Calculated properties

crystal; symmetry; system; functional; remark; result; lab value
orthorhombic CS2; #64; -; rev-vdW-DF2; -; lowest optical phonon at the zone centre (negative if imaginary) 37.75 cm⁻¹; -
MgV2S6; C2/m; -3% biaxial strain in the (001) plane; r2SCAN; -; "longest distance from S to its first shell of neighbours 2.750 Å; strain normal to the (001) plane 2.634 %"; -
orthorhombic Zr2TiPt3GeSi2; #44; +1.5% shear strain between [010] and [001]; PBEsol; without LO-TO splitting; highest zone-center phonon 337 cm⁻¹; -
triclinic RbCdSbBr3Cl3; #1; +1.6% uniaxial strain along [100]; PET-OMat-S+D3(BJ) (machine-learned potential); -; volume 33.7 Å³ per atom; -
tetragonal MgNi; #123; -; HSE06; without LO-TO splitting; highest zone-center phonon 280 cm⁻¹; -
trigonal Zn2STe; #156; +2.4% biaxial strain in the (11-20) plane; HSE06; -; volume 25.1 Å³ per atom; -
tetragonal LiRbK2OI2; #107; -; SCAN+rVV10; -; electron effective mass 0.37 electron masses; -
InAl2BN4; P-42m; +1.2% uniaxial strain along [001]; PET-OMAD-S (machine-learned potential); -; volume 10.3 Å³ per atom; -
YCu4Ga2; I4/mmm; -; PBEsol; -; formation energy -0.29 eV per atom; -
TlSe-type TlInTe2; -; at 3 GPa; PET-OMAD-S (machine-learned potential); -; "mean lattice thermal conductivity at 300 K 0.946 W/(m K); lattice thermal conductivity across the c axis at 300 K 0.752 W/(m K); lattice thermal conductivity along the c axis at 300 K 1.334 W/(m K); mean lattice thermal conductivity at 300 K with a single isotope of each element 0.949 W/(m K)"; TlInTe2 (I4/mcm) at ambient pressure: thermal conductivity = 0.46 W/(m K) (303 K, lattice part), thermal conductivity = 0.5 W/(m K) (295 K)
rhombohedral Sn5Ge4Si; #160; -; PBEsol; -; formation energy 0.11 eV per atom; -
monoclinic TaNb3CN; #8; -; PET-OMat-S (machine-learned potential); -; volume 14.1 Å³ per atom; -
hexagonal Ba2Rh; #186; -; r2SCAN; -; phonon-limited resistivity at 300 K 67.2 μΩ cm; -
Cu2HfAs2; P-3m1; -; HSE06; -; "elastic constant C33 183.3 GPa; elastic constant C44 49.48 GPa; Poisson's ratio (Hill average) 0.295; longitudinal speed of sound in a polycrystal 4.584 km/s; transverse speed of sound in a polycrystal 2.472 km/s; elastic Debye temperature 318.4 K"; -
orthorhombic NiSbO2; #20; +3% uniaxial strain along [100]; PBEsol; -; "density of states within about 0.2 eV of the Fermi level 0.198 states/eV per atom; spin polarisation near the Fermi level -71.27 %; largest spin moment on one atom 0.933 μB; energy relative to the unstrained cell 3.324 meV/atom; uniaxial stress, positive in tension 2.714 GPa"; -
tetragonal Cd3Pt4Al; #139; -; optB86b-vdW; doubtful: it includes the strain energy of another functional's geometry; formation energy -0.47 eV per atom; -
RbLaIn2Cl6; R3; -; PBEsol; -; "lowest optical phonon at the zone centre (negative if imaginary) 42.12 cm⁻¹; mean electronic relative permittivity 3.319; long-wavelength refractive index (mean over directions) 1.822; birefringence (extraordinary less ordinary index) -0.031"; -
1T-VSe2; -; -1.6% biaxial strain in the (0001) plane; HSE06+D3(BJ); -; theoretical band gap 0.00 eV; -
orthorhombic GaAl5P6; #25; -; PET-OMAD-S (machine-learned potential); -; volume 20.4 Å³ per atom; -
trigonal Al2B6N5P3; #156; -; TASK; -; hole mass (harmonic mean over directions) 0.325 m_e; -
tetragonal SrZn3Si; #107; -; PBEsol; -; formation energy -0.32 eV per atom; -
IrWO5; Amm2; -; SCAN; -; density of states within about 0.2 eV of the Fermi level 0.231 states/eV per atom; -
tetragonal HfCdZn4; #123; -; N12; without LO-TO splitting; highest zone-center phonon 172 cm⁻¹; -
triclinic C2INO; #2; -; HSE06+BSE; -; "binding energy of the lowest direct exciton 2.717 eV; energy of the lowest bright exciton 1.889 eV"; -